Computed values

Sc2AlN3 (space group P-3m1, no. 164) by DFT (PBEsol) → elastic constant C33 483.3 GPa, elastic constant C44 146.6 GPa, Poisson's ratio from the Hill-averaged bulk and shear moduli 0.216, longitudinal acoustic velocity (polycrystalline average) 10.05 km s⁻¹, isotropic aggregate V_S 6.048 km s⁻¹, Debye temperature Θ_D from the average sound velocity 918.0 K
GeSi3 (space group P3m1, no. 156), (0001) biaxial strain, ε = -2% by DFT (PBEsol) → elastic constant C33 215.7 GPa, elastic constant C44 45.67 GPa, strain energy per atom 11.49 meV/atom, average in-plane stress (σ_xx + σ_yy)/2 (tensile > 0) -4.599 GPa, Poisson's ratio from the Hill-averaged bulk and shear moduli 0.249, longitudinal acoustic velocity (polycrystalline average) 7.424 km s⁻¹
HgAlGaS4 (space group I-4, no. 82) by DFT-LDA → elastic constant C33 64.36 GPa, elastic constant C44 35.52 GPa, highest phonon frequency at q = 0 for the cell used in the calculation 447.6 1/cm, ΔE_mix vs. I-4 HgGa2S4 and I-4 HgAl2S4 0.499 meV/atom, Poisson's ratio from the Hill-averaged bulk and shear moduli 0.274, longitudinal acoustic velocity (polycrystalline average) 4.061 km s⁻¹
In2AlP3 (space group I-4m2, no. 119) by DFT (PBEsol) → elastic constant C33 102.0 GPa, elastic constant C44 47.29 GPa, Poisson's ratio from the Hill-averaged bulk and shear moduli 0.289, theoretical Vickers hardness (H_v, empirical model) 5.429 GPa, longitudinal acoustic velocity (polycrystalline average) 5.435 km s⁻¹, isotropic aggregate V_S 2.962 km s⁻¹
Ti2WAl5 (space group P4/mmm, no. 123) by DFT (PBEsol) → elastic constant C33 209.4 GPa, elastic constant C44 96.79 GPa, Poisson's ratio from the Hill-averaged bulk and shear moduli 0.274
ScAg4 (space group I4/m, no. 87) by DFT (PBEsol) → elastic constant C33 142.9 GPa, elastic constant C44 69.83 GPa, Poisson's ratio from the Hill-averaged bulk and shear moduli 0.327, longitudinal acoustic velocity (polycrystalline average) 4.313 km s⁻¹, isotropic aggregate V_S 2.187 km s⁻¹, Debye temperature Θ_D from the average sound velocity 282.9 K
BaZn (space group R-3m, no. 166) by DFT (PBEsol) → elastic constant C33 53.01 GPa, elastic constant C44 15.17 GPa, highest phonon frequency at q = 0 for the cell used in the calculation 106.8 1/cm, Poisson's ratio from the Hill-averaged bulk and shear moduli 0.221, longitudinal acoustic velocity (polycrystalline average) 2.978 km s⁻¹, isotropic aggregate V_S 1.782 km s⁻¹
SrRu2P2 (space group I4/mmm, no. 139) by DFT (PBEsol) → elastic constant C33 81.90 GPa, elastic constant C44 42.08 GPa, Poisson's ratio from the Hill-averaged bulk and shear moduli 0.240, longitudinal acoustic velocity (polycrystalline average) 5.146 km s⁻¹, isotropic aggregate V_S 3.009 km s⁻¹, Debye temperature Θ_D from the average sound velocity 380.6 K
Sc3GaN4 (space group I4/mmm) by DFT (PBEsol) → elastic constant C33 374.1 GPa, elastic constant C44 160.1 GPa, Poisson's ratio from the Hill-averaged bulk and shear moduli 0.219, longitudinal acoustic velocity (polycrystalline average) 9.004 km s⁻¹, isotropic aggregate V_S 5.399 km s⁻¹, Debye temperature Θ_D from the average sound velocity 803.4 K
AlB2-type TiB2 (space group P6/mmm) by DFT (PBEsol) → elastic constant C33 476.0 GPa, elastic constant C44 276.6 GPa, Poisson's ratio from the Hill-averaged bulk and shear moduli 0.119, longitudinal acoustic velocity (polycrystalline average) 11.69 km s⁻¹, isotropic aggregate V_S 7.685 km s⁻¹, Debye temperature Θ_D from the average sound velocity 1234 K [experiment: C33 440 GPa (single crystal), C44 262.6 GPa (single crystal, 300 K), Poisson's ratio 0.11 (298 K), longitudinal speed of sound 11.3 km/s (ceramic, ultrasonic velocity), transverse speed of sound 7 km/s (ceramic), Debye temperature 842 K]
Hf2TaC3 (space group P-3m1, no. 164) by r2SCAN meta-GGA → elastic constant C33 549.7 GPa, elastic constant C44 226.9 GPa, isotropically averaged Drude plasma energy 5.267 eV, in-plane Drude plasma frequency 5.379 eV, intraband plasma frequency ω_p (E ∥ c) 5.037 eV, orientation-averaged ρλ product 14.02 10⁻¹⁶ Ω m²
W7Ta (space group P-4m2, no. 115) by DFT (PBEsol) → elastic constant C33 588.1 GPa, elastic constant C44 91.08 GPa, Poisson's ratio from the Hill-averaged bulk and shear moduli 0.311, longitudinal acoustic velocity (polycrystalline average) 5.040 km s⁻¹, isotropic aggregate V_S 2.642 km s⁻¹, Debye temperature Θ_D from the average sound velocity 348.0 K
BaTiF6 (space group R-3m, no. 166), same cell size and shape as BaGeF6 by DFT (PBEsol) → elastic constant C33 142.5 GPa, elastic constant C44 20.01 GPa, Poisson's ratio from the Hill-averaged bulk and shear moduli 0.312, longitudinal acoustic velocity (polycrystalline average) 4.861 km s⁻¹, isotropic aggregate V_S 2.542 km s⁻¹, Debye temperature Θ_D from the average sound velocity 354.0 K
ScLiGe (space group P6_3mc, no. 186) by DFT (PBEsol) → elastic constant C33 121.9 GPa, elastic constant C44 70.53 GPa, Poisson's ratio from the Hill-averaged bulk and shear moduli 0.171, longitudinal acoustic velocity (polycrystalline average) 6.130 km s⁻¹, isotropic aggregate V_S 3.863 km s⁻¹, Debye temperature Θ_D from the average sound velocity 495.8 K
Al2PAs (space group P-4m2) by DFT (PBEsol) → elastic constant C33 116.8 GPa, elastic constant C44 55.04 GPa, Poisson's ratio from the Hill-averaged bulk and shear moduli 0.273, theoretical Vickers hardness (H_v, empirical model) 6.411 GPa, longitudinal acoustic velocity (polycrystalline average) 6.663 km s⁻¹, isotropic aggregate V_S 3.722 km s⁻¹
AuCuAl2 (space group P3m1) by r2SCAN meta-GGA → elastic constant C33 226.4 GPa, elastic constant C44 37.10 GPa, isotropically averaged Drude plasma energy 6.717 eV, in-plane Drude plasma frequency 6.785 eV, intraband plasma frequency ω_p (E ∥ c) 6.579 eV, orientation-averaged ρλ product 11.62 10⁻¹⁶ Ω m²